| formula | space group | case | theory | result | experiment |
|---|---|---|---|---|---|
| orthorhombic Ta$_3$As$_2$P | No. 63 | - | PET-OMAD-S (machine-learned potential) | average volume per atom 17 Å³ per atom | - |
| orthorhombic InS | No. 58 | (001) surface plane, 5.9 Å film | HSE06@PBE | theoretical direct gap E$_g$,dir 1.753 eV | bulk InS (orthorhombic, Pnnm): smallest direct gap 2.58 eV (single crystal, 10 K, optical absorption) |